Simulation summary

formula, symmetry, theory, remark, volume [Å³/atom], experimental value
MgPdAu6, Fmmm, PET-OMat-S (machine-learned potential), -, 17.5, -
Sc3AgAu2Al3, P31c, r2SCAN+D3(BJ)-ATM, -, 18.2, -
Sn2Ge3SeTe4, R3m, MACE-MPA-0 (machine-learned potential), -, 29.5, -
MnFe2CoNi6, P21/m, MEAM (force field), -, 11.3, -
Zr6ZnBi2, P-62m, PBEsol, -, 22.1, -
Pt2CuIn, I4/mmm, PET-OMat-S (machine-learned potential), -, 15.8, -
NbW2Mo, F-43m, r2SCAN, -, 16.2, -
NbGaF6, Fm-3m, PET-MAD-S 1.6 (machine-learned potential), -, 23.9, -
HfNbCoGe2, C2/m, PBEsol, -, 15.4, -
Fe2Nb2O7, C2/m, r2SCAN+rVV10, -, 13.2, -
CsNaPo, P4/nmm, HSE06, -, 43.6, -
NbCr2W2, Cm, r2SCAN, -, 14.6, -
Ag3Cu2Al3, R3m, PBEsol, -, 15.1, -
TiAl4, I4/m, PBEsol, -, 15.9, -
RuRhCoNi2, Cm, r2SCAN, -, 12.1, -
C14 Be2Re, -, PBEsol, -, 9.7, -
Ba3Au2Zn2As4, C2/m, PET-MAD-S 1.6+D3(BJ) (machine-learned potential), -, 25.8, -
MgAg8Sn2, C2/m, r2SCAN, -, 18.6, -
AgAlSTe, I212121, r2SCAN, doubtful: two programs disagree under PBEsol, 25.6, -
Rb5Au3O2, Pbam, r2SCAN, -, 29.9, volume 29.92 Å³/atom (diffraction)
HgZn4STe4, I-4, r2SCAN, -, 27.6, -
Ta4CoNiAl6, P2/m, MACE-MPA-0 (machine-learned potential), -, 14.8, -
Mg2TeS, Cm, LDA, -, 27.0, -
Ag6Al, I4/mmm, EAM (force field), -, 17.0, -
Fr2Pd3Te4, Fmmm, PBEsol, -, 33.3, -
LuSbO4, P4/nbm, r2SCAN, -, 12.0, -
MgAl2S4, I-42m, HSE06, -, 21.9, MgAl2S4 (Pnma): volume 19.10 Å³/atom (diffraction)
PbZnCd2SSe3, Pm, BLYP, -, 30.7, -
Ge3Sn5, I-42m, GFN1-xTB (tight binding), -, 29.5, -
WIr3Co2, C2/m, r2SCAN, -, 13.5, -
Rb3Mn2Br7, I4/mmm, LDA, not the ground state, 29.6, -
Ba3SiS3O2, Cmm2, HSE06, -, 25.7, -